crystal, symmetry, case, functional, result, lab value
tetragonal ordered RbI0.5Br0.5, "P4/mmm, tetragonal", -, PBEsol, Voigt–Reuss–Hill shear modulus 5.96 GPa; modulus of elasticity (Hill average) 15.36 GPa; max. Γ phonon freq. (computed cell) 95.43 cm-1; formation energy referenced to the Fm-3m phases of RbI and RbBr 16.25 meV/atom; isotropic Poisson ratio (VRH) 0.289; longitudinal sound velocity vl (polycrystalline) 2.392 km/s, -
tetragonal LiAlTe2, "I-42d, tetragonal", -, PBEsol, Voigt–Reuss–Hill shear modulus 12.30 GPa; modulus of elasticity (Hill average) 32.45 GPa; elastic stiffness coefficient c11 41.37 GPa; elastic stiffness coefficient c12 20.24 GPa; elastic stiffness coefficient c13 26.39 GPa, -
cubic YLu3Ni4Sb4, "P-43m, cubic", -, PBEsol, Voigt–Reuss–Hill shear modulus 66.18 GPa; modulus of elasticity (Hill average) 164.1 GPa; max. Γ phonon freq. (computed cell) 218.6 cm-1; formation energy referenced to the F-43m phases of LuNiSb and YNiSb 1.671 meV/atom; isotropic Poisson ratio (VRH) 0.240; longitudinal sound velocity vl (polycrystalline) 4.566 km/s, -
marshite (CuI), -, -, PBEsol, Voigt–Reuss–Hill shear modulus 16.57 GPa; modulus of elasticity (Hill average) 44.70 GPa; elastic stiffness coefficient c11 61.93 GPa; elastic stiffness coefficient c12 42.86 GPa; elastic stiffness coefficient c44 23.99 GPa; max. Γ phonon freq. (computed cell) 155.6 cm-1, "C11 45.1 GPa (sphalerite), C12 30.7 GPa (sphalerite), C44 18.2 GPa (sphalerite)"
cubic WRu2Al, "Fm-3m, cubic", -, MACE-MPA-0 (machine-learned potential), Voigt–Reuss–Hill shear modulus 84.46 GPa; modulus of elasticity (Hill average) 231.7 GPa; elastic stiffness coefficient c11 355.4 GPa; elastic stiffness coefficient c12 272.5 GPa; elastic stiffness coefficient c44 135.5 GPa; isotropic Poisson ratio (VRH) 0.371, -
galena (PbS), Fm-3m, -, PBEsol, Voigt–Reuss–Hill shear modulus 33.17 GPa; modulus of elasticity (Hill average) 84.10 GPa; elastic stiffness coefficient c11 149.0 GPa; elastic stiffness coefficient c12 15.96 GPa; elastic stiffness coefficient c44 19.98 GPa, "shear modulus 31.9 GPa (galena, 298 K, Voigt-Reuss-Hill average), Young's modulus 70.2 GPa (rock salt, ultrasonic sound velocity), C11 127 GPa (galena, single crystal, 298 K), C12 29.8 GPa (cubic), C44 25 GPa (single crystal)"
cubic ordered CuBr0.25Cl0.75, "P-43m, cubic", -, PET-OMAD-S (machine-learned potential), Voigt–Reuss–Hill shear modulus 10.42 GPa; modulus of elasticity (Hill average) 29.56 GPa; max. Γ phonon freq. (computed cell) 250.0 cm-1; formation energy referenced to the F-43m phases of CuBr and CuCl 1.790 meV/atom; isotropic Poisson ratio (VRH) 0.419; longitudinal sound velocity vl (polycrystalline) 3.963 km/s, -
zinc-blende InP, F-43m, -1.5% biaxial strain in the (001) plane, PBEsol, Voigt–Reuss–Hill shear modulus 31.86 GPa; modulus of elasticity (Hill average) 83.12 GPa; total energy per atom referenced to zero strain 3.263 meV/atom; average in-plane stress (σxx + σyy)/2 (tensile > 0) -1.392 GPa; isotropic Poisson ratio (VRH) 0.304, "InP (zincblende, F-43m): Poisson's ratio 0.369 (300 K, stress and strain within {111} plane; derived from measured elastic constants, ultrasonic wave velocity); unstrained InP (F-43m): shear modulus 34 GPa, Young's modulus 95 GPa (polycrystal)"
CsRb3Br4, Pm-3m, -, PBE, Voigt–Reuss–Hill shear modulus 5.94 GPa; modulus of elasticity (Hill average) 15.19 GPa; max. Γ phonon freq. (computed cell) 90.24 cm-1; formation energy referenced to the Fm-3m phases of RbBr and CsBr 7.704 meV/atom; isotropic Poisson ratio (VRH) 0.279; longitudinal sound velocity vl (polycrystalline) 2.442 km/s, -
α-Mg, -, -, PET-OMAD-S (machine-learned potential), Voigt–Reuss–Hill shear modulus 19.65 GPa; modulus of elasticity (Hill average) 49.76 GPa; elastic stiffness coefficient c11 62.86 GPa; elastic stiffness coefficient c12 25.17 GPa; elastic stiffness coefficient c13 18.92 GPa; elastic stiffness coefficient c33 67.69 GPa, "shear modulus 17 GPa (298 K, annealed), Young's modulus 45 GPa (soft), C11 59.7 GPa (hexagonal, single crystal, 293 K, ultrasonic), C12 26.1 GPa (hcp), C13 20.8 GPa (single crystal, 298 K, adiabatic), C33 61.4 GPa (at room temperature, on a single crystal)"
zinc-blende GaP, F-43m, -, PBEsol, Voigt–Reuss–Hill shear modulus 53.52 GPa; modulus of elasticity (Hill average) 132.6 GPa; elastic stiffness coefficient c11 135.1 GPa; elastic stiffness coefficient c12 59.60 GPa; elastic stiffness coefficient c44 67.63 GPa; max. Γ phonon freq. (computed cell) 358.9 cm-1, "shear modulus 55.3 GPa (isotropic average of measured elastic constants), Young's modulus 140 GPa, C11 141.2 GPa (zincblende, single crystal, 300 K, n-type, 1-8e16 cm-3), C12 62.53 GPa (zincblende, single crystal, 300 K, n-type, 1-8e16 cm-3), C44 70.5 GPa (cubic, single crystal)"
hexagonal ordered Zr0.5Hf0.5NbN2, "P-6m2, hexagonal", -, PET-OMAD-S (machine-learned potential), Voigt–Reuss–Hill shear modulus 138.0 GPa; modulus of elasticity (Hill average) 352.3 GPa; elastic stiffness coefficient c11 456.6 GPa; elastic stiffness coefficient c12 165.7 GPa; elastic stiffness coefficient c13 165.4 GPa; elastic stiffness coefficient c33 455.7 GPa, -
cubic AlP, -, -, PBE, Voigt–Reuss–Hill shear modulus 47.23 GPa; modulus of elasticity (Hill average) 119.1 GPa; elastic stiffness coefficient c11 125.9 GPa; elastic stiffness coefficient c12 61.35 GPa; elastic stiffness coefficient c44 60.96 GPa; max. Γ phonon freq. (computed cell) 426.5 cm-1, -
tetragonal HfTaC2, "P4/mmm, tetragonal", -, PET-OMat-S (machine-learned potential), Voigt–Reuss–Hill shear modulus 193.1 GPa; modulus of elasticity (Hill average) 468.2 GPa; elastic stiffness coefficient c11 515.8 GPa; elastic stiffness coefficient c12 181.9 GPa; elastic stiffness coefficient c13 111.8 GPa; elastic stiffness coefficient c33 598.1 GPa, "HfTaC2 (alloy, Fm-3m): Young's modulus 523.8 GPa"
diamond-cubic Ge, -, (001) in-plane biaxial strain of -0.75%, PBEsol, Voigt–Reuss–Hill shear modulus 48.83 GPa; modulus of elasticity (Hill average) 119.2 GPa; total energy per atom referenced to zero strain 1.132 meV/atom; average in-plane stress (σxx + σyy)/2 (tensile > 0) -0.975 GPa; isotropic Poisson ratio (VRH) 0.221; longitudinal sound velocity vl (polycrystalline) 5.051 km/s, "unstrained Ge (Fd-3m): shear modulus 52 GPa (300 K, sqrt(C44(C11-C12)/2) from single-crystal constants), Young's modulus 132 GPa, Poisson's ratio 0.207 (isotropic average of measured elastic constants), longitudinal speed of sound 5400 m/s"
β-HgS, -, -, PET-OMAD-S (machine-learned potential), Voigt–Reuss–Hill shear modulus 14.14 GPa; modulus of elasticity (Hill average) 39.26 GPa; elastic stiffness coefficient c11 67.61 GPa; elastic stiffness coefficient c12 53.82 GPa; elastic stiffness coefficient c44 22.79 GPa; isotropic Poisson ratio (VRH) 0.388, "C11 81.3 GPa (cubic), C12 62.2 GPa (β, 300 K), C44 26.4 GPa (cubic)"
tetragonal HfNbC2, "P4/mmm, tetragonal", "(1,1) superlattice", rev-vdW-DF2, Voigt–Reuss–Hill shear modulus 205.5 GPa; modulus of elasticity (Hill average) 493.8 GPa; isotropic Poisson ratio (VRH) 0.201; longitudinal sound velocity vl (polycrystalline) 7.273 km/s; aggregate shear-wave velocity VS 4.448 km/s; Debye temperature ΘD from the average sound velocity 642.1 K, -
tetragonal GaAl2P3, "I-4m2, tetragonal", -, PBEsol, Voigt–Reuss–Hill shear modulus 47.97 GPa; modulus of elasticity (Hill average) 121.4 GPa; elastic stiffness coefficient c11 159.9 GPa; elastic stiffness coefficient c12 34.79 GPa; elastic stiffness coefficient c13 64.19 GPa, -
erlichmanite (OsS2), -, -, PBEsol, Voigt–Reuss–Hill shear modulus 148.5 GPa; modulus of elasticity (Hill average) 364.2 GPa; elastic stiffness coefficient c11 499.1 GPa; elastic stiffness coefficient c12 82.71 GPa; elastic stiffness coefficient c44 118.2 GPa; isotropic Poisson ratio (VRH) 0.226, -
trigonal SrAlSiH, "P3m1, trigonal", (0001) in-plane biaxial strain of -0.75%, PBEsol, Voigt–Reuss–Hill shear modulus 44.41 GPa; modulus of elasticity (Hill average) 106.1 GPa; elastic stiffness coefficient c11 159.1 GPa; elastic stiffness coefficient c12 46.60 GPa; elastic stiffness coefficient c13 26.85 GPa, -
gamma-MgAgSb, -, -, PET-OMAD-S (machine-learned potential), Voigt–Reuss–Hill shear modulus 15.27 GPa; modulus of elasticity (Hill average) 42.32 GPa; elastic stiffness coefficient c11 69.17 GPa; elastic stiffness coefficient c12 58.20 GPa; elastic stiffness coefficient c44 29.38 GPa; isotropic Poisson ratio (VRH) 0.386, "MgAgSb (I-4c2): Young's modulus 55 GPa (polycrystal, nanostructure, indentation)"
monoclinic ordered TaAs0.75P0.25, "C2, monoclinic", -, PET-OMAD-S (machine-learned potential), Voigt–Reuss–Hill shear modulus 95.11 GPa; modulus of elasticity (Hill average) 243.7 GPa; max. Γ phonon freq. (computed cell) 364.3 cm-1; formation energy referenced to the I41md phases of TaP and TaAs 9.186 meV/atom; isotropic Poisson ratio (VRH) 0.281; longitudinal sound velocity vl (polycrystalline) 5.063 km/s, -
theta-TaN, P-6m2, -, PET-OMAD-S (machine-learned potential), Voigt–Reuss–Hill shear modulus 199.5 GPa; modulus of elasticity (Hill average) 494.1 GPa; elastic stiffness coefficient c11 566.5 GPa; elastic stiffness coefficient c12 181.5 GPa; elastic stiffness coefficient c13 161.2 GPa; elastic stiffness coefficient c33 703.1 GPa, "TaN (ε, P-62m): Young's modulus 575.65 GPa (293 K)"
3R-AgInO2, -, (0001) in-plane biaxial strain of +0.5%, PBEsol, Voigt–Reuss–Hill shear modulus 31.57 GPa; modulus of elasticity (Hill average) 87.19 GPa; elastic stiffness coefficient c11 168.6 GPa; elastic stiffness coefficient c12 71.06 GPa; elastic stiffness coefficient c13 88.70 GPa, -
tetragonal CuAl3, "I4/mmm, tetragonal", -, PET-OMAD-S (machine-learned potential), Voigt–Reuss–Hill shear modulus 27.35 GPa; modulus of elasticity (Hill average) 74.47 GPa; elastic stiffness coefficient c11 130.1 GPa; elastic stiffness coefficient c12 77.71 GPa; elastic stiffness coefficient c13 59.33 GPa; elastic stiffness coefficient c33 151.7 GPa, -
tetragonal NiIn2, "I4/mcm, tetragonal", -, MACE-MPA-0 (machine-learned potential), Voigt–Reuss–Hill shear modulus 34.90 GPa; modulus of elasticity (Hill average) 90.12 GPa; elastic stiffness coefficient c11 136.5 GPa; elastic stiffness coefficient c12 66.01 GPa; elastic stiffness coefficient c13 40.79 GPa; elastic stiffness coefficient c33 96.98 GPa, -
dolomite CaMgC2O6, "R-3, rhombohedral", -, PET-OMAD-S (machine-learned potential), Voigt–Reuss–Hill shear modulus 44.52 GPa; modulus of elasticity (Hill average) 115.2 GPa; elastic stiffness coefficient c11 200.9 GPa; elastic stiffness coefficient c12 70.51 GPa; elastic stiffness coefficient c13 58.02 GPa; elastic stiffness coefficient c33 106.8 GPa, "shear modulus 45 GPa (dolomite, isotropic polycrystal average), Young's modulus 116.6 GPa (dolomite), C11 205 GPa (dolomite), C12 71 GPa (dolomite, 298 K), C13 57.4 GPa (dolomite, 298 K), C33 112.8 GPa (ultrasonic)"
zinc-blende CdS, F-43m, -, PET-OMAD-S (machine-learned potential), Voigt–Reuss–Hill shear modulus 16.51 GPa; modulus of elasticity (Hill average) 45.37 GPa; E − EWZ 1.22 meV/atom; isotropic Poisson ratio (VRH) 0.374; longitudinal sound velocity vl (polycrystalline) 4.114 km/s; aggregate shear-wave velocity VS 1.845 km/s, "CdS (P63mc): Young's modulus 45 GPa, longitudinal speed of sound 4.25 km/s (single crystal, low temperature, resonant Brillouin scattering); CdS (hexagonal, P63mc): shear modulus 15 GPa (polycrystal, 293 K), Poisson's ratio 0.38 (293 K, polycrystal average from single-crystal data); CdS (wurtzite, P63mc): transverse speed of sound 1.84 km/s"
rhombohedral Sr2AsBr, "R-3m, rhombohedral", -, PET-MAD-S 1.6 (machine-learned potential), Voigt–Reuss–Hill shear modulus 19.76 GPa; modulus of elasticity (Hill average) 48.66 GPa; elastic stiffness coefficient c11 64.04 GPa; elastic stiffness coefficient c12 19.17 GPa; elastic stiffness coefficient c13 17.21 GPa; elastic stiffness coefficient c33 42.22 GPa, -
rocksalt RbBr, -, at a pressure of 4.5 GPa, PBEsol, Voigt–Reuss–Hill shear modulus 8.69 GPa; modulus of elasticity (Hill average) 24.07 GPa; elastic stiffness coefficient c11 86.75 GPa; elastic stiffness coefficient c12 8.72 GPa; elastic stiffness coefficient c44 0.79 GPa, "RbBr (Fm-3m) at ambient pressure: shear modulus 6.5 GPa (polycrystal, 298 K), C44 3.82 GPa; RbBr (NaCl structure, Fm-3m) at ambient pressure: Young's modulus 16.71 GPa (polycrystal, 298 K, Voigt-Reuss-Hill average of single-crystal constants, from single-crystal elastic constants); RbBr (NaCl type, Fm-3m) at ambient pressure: C12 4.672 GPa (single crystal, 298 K, adiabatic); RbBr (rock-salt, Fm-3m) at ambient pressure: C11 31 GPa"
tetragonal TiSiC2, "P-4m2, tetragonal", -, PET-OMat-S (machine-learned potential), Voigt–Reuss–Hill shear modulus 49.49 GPa; modulus of elasticity (Hill average) 135.5 GPa; elastic stiffness coefficient c11 327.6 GPa; elastic stiffness coefficient c12 50.22 GPa; elastic stiffness coefficient c13 128.7 GPa; elastic stiffness coefficient c33 286.9 GPa, -
trigonal MgGeN2, "P3m1, trigonal", -, r2SCAN, Voigt–Reuss–Hill shear modulus 79.41 GPa; modulus of elasticity (Hill average) 202.3 GPa; elastic stiffness coefficient c11 277.3 GPa; elastic stiffness coefficient c12 104.1 GPa; elastic stiffness coefficient c13 71.27 GPa, -